First-principles data

NaRh3GeO8 [#166]
functional: r2SCAN
magnetic moment: 0.00 μB per atom

Ni2PtGa3 [Cmmm], (010) surface, no spin
functional: PBEsol
surface energy: 1.61 J/m²

Sn4B2O11 [P2]
functional: r2SCAN
formation energy: -2.02 eV per atom

Li4Ba3Si2N6 [C2/m]
functional: r²SCAN+rVV10
volume: 13.3 Å³ per atom

Mg13BeSn13SiP28 [#1]
functional: r²SCANh
volume: 24.1 Å³ per atom

(001)-oriented MnP-type iridium monosilicide surface [#62]
functional: r2SCAN
work function: 4.83 eV
expt.: IrSi (Pnma): work function 5.08 eV (photoemission in UHV)

BaSrCaH4Cl2 [I4mm]
functional: r2SCAN
density: 3.33 g/cm³
energy above competing phases: 36 meV/atom
cohesive energy: 3.40 eV/atom

LaTmP2S2 [#62]
functional: r²SCAN+rVV10
bulk modulus: 84 GPa